{"compound": "1T-SnSe₂", "system": "1 GPa", "method": "PET-MAD-S 1.6+D3(BJ) (machine-learned potential)", "volume [Å³ per atom]": 25, "observed": "SnSe2 (P-3m1) at ambient pressure: volume = 25.74 Å³/atom (diffraction)"}